Simulation summary

r2SCAN run on Au₃AsS₄ (I4̄2m), (102) surface plane (remark: perhaps lowered by a distortion) finished: surface energy per unit area = 0.02 J/m^2
r2SCAN run on Zr7N8 (P-1), dilute Ir solute finished: E_sol(Ir) = 2.94 eV, ΔH_sol(Ir) at saturation = 3.03 eV, lattice volume change per dissolved iridium atom = -4.3 Å3
the study of doping limits (r2SCAN+rVV10, against HSE06's band edges) run on In₄Se₃ (Pnnm) finished: E_CBM − E_pin for n-type doping = -0.21 eV, p-type doping limit above the VBM = 0.26 eV
r2SCAN+rVV10 run on Mo₂ZrO₈ (P3̄m1) finished: single-particle level of the hole polaron measured from the VBM = 1.84 eV, self-trapped hole (STH) binding energy = 0.78 eV, depth of the self-trapped hole level on O = 1.84 eV
r2SCAN run on La15InSi24O72 (P1) finished: D_calc = 4.16 g/cm3, decomposition energy (negative if stable) = 46 meV atom⁻¹, cohesive energy per atom = 6.67 eV atom⁻¹
r2SCAN run on Al₂GaN₃ (Cm), (111) surface plane finished: surface energy per unit area = 2.23 J/m^2
the study of doping limits (r2SCAN, against HSE06's band edges) run on In₂CaP₂ (P6₃/mmc) finished: E_CBM − E_pin for n-type doping = -0.01 eV, p-type doping limit above the VBM = -1.16 eV
r2SCAN run on InCu₅Sc₁₂ (Immm), (010) surface plane finished: work function φ = 3.04 eV
DD-RSH-CAM with spin-orbit coupling run on Cd5Te4Se (P3m1) finished: calculated electronic band gap = 1.27 eV [experimental value: Cd5Te4Se (alloy, F-43m): band gap 1.43 eV (photoluminescence)]
r2SCAN+rVV10 run on TiPbO₄ (I4₁md) finished: total magnetic moment per atom = 0.00 μ_B/atom
HSE06, as a correction to r2SCAN+rVV10 run on ilmenite-type BiNaO₃, (0001) surface plane finished: ionization energy (HSE06) = 6.86 eV, HSE06 electron affinity of the most stable surface = 4.18 eV
HSE06 run on ZrAgRbS₃ (Cmcm) finished: calculated Eg (direct) = 1.66 eV, calculated energy gap including spin-orbit interaction = 1.65 eV
HSE06 run on SiTe (Cmc2₁) finished: calculated Eg (direct) = 1.05 eV, calculated energy gap including spin-orbit interaction = 0.92 eV [experimental value: SiTe (amorphous): optical gap 1.24 eV (mobility edge to mobility edge transition, pump-probe reflectivity)]
vdW-DF-cx run on Hf₃Se₂ (I4/mmm) finished: D_calc = 11.25 g/cm3, decomposition energy (negative if stable) = 45 meV atom⁻¹, total DOS at the Fermi energy = 0.34 per eV per atom
r2SCANh run on RhAsSe (P2₁3) finished: total magnetic moment per atom = 0.00 μ_B/atom
r2SCAN run on Sr₂Si₅N₈ (Pmn2₁), (101) surface plane (remark: may be polar) finished: surface energy per unit area = 2.00 J/m^2
r2SCAN+U+rVV10 run on MoZrO₄ (P2/c), (010) surface plane finished: surface energy per unit area = 1.56 J/m^2
r2SCAN run on NiErSb (P6₃/mmc) finished: E_f = -0.88 eV atom⁻¹
r2SCAN run on X2-Sc₂SiO₅, (101̄) surface plane finished: surface energy per unit area = 1.01 J/m^2
r2SCAN+U run on Mn₅Mg₄Te₃O₁₈ (P1̄), (001) surface plane (remark: may be polar) finished: surface energy per unit area = 1.10 J/m^2
r2SCAN run on Al₂Nb₃ (P4/mbm) finished: modulus of rigidity = 104 GPa, elastic modulus = 258 GPa
r2SCANh run on Hg2Cd2ZnTe5 (I-4m2) finished: calculated electronic band gap = 0.90 eV
r2SCAN run on InY₃N₂ (P6₃/mmc) finished: relative area of the {0001} form in the equilibrium morphology = 11.2 %
r2SCAN+rVV10 run on NbSe₂Cl₂ (P1̄) finished: E_f = -1.17 eV atom⁻¹
RPA, on RPBE's structures run on Rh₃SrSi₂ (Imma), (101) surface plane finished: ΔE_H* (RPA) = -0.72 eV
r2SCAN run on GaAg₃La₄ (P4/mmm) finished: cell volume per atom = 27.5 Å³/atom
RPBE run on Pd2AuHg (Fm-3m), (331) surface finished: work function φ = 4.59 eV
r2SCAN+rVV10 run on Sr₂SiSe₄ (Ama2) finished: incompressibility = 35 GPa
HSE06 run on rutile SnO2 (P42/mnm) finished: calculated Eg (direct) = 2.84 eV, calculated energy gap including spin-orbit interaction = 2.85 eV [experimental value: band gap 3.6 eV (300 K, optical), band gap 3.59 eV (rutile, direct forbidden)]
r2SCAN run on Zr₇O₁₁N₂ (P1), neutral O monovacancy (V_O) finished: ΔM_tot per vacancy = 0.00 μ_B
r2SCAN run on Nb₄Ta₂C₅ (C2/m) finished: total magnetic moment per atom = 0.00 μ_B/atom
DD-RSH-CAM with spin-orbit coupling run on ilmenite-type ZnSnO3 (R-3) finished: calculated energy by which the lowest direct gap exceeds the band gap with the DD-RSH-CAM functional = 0.10 eV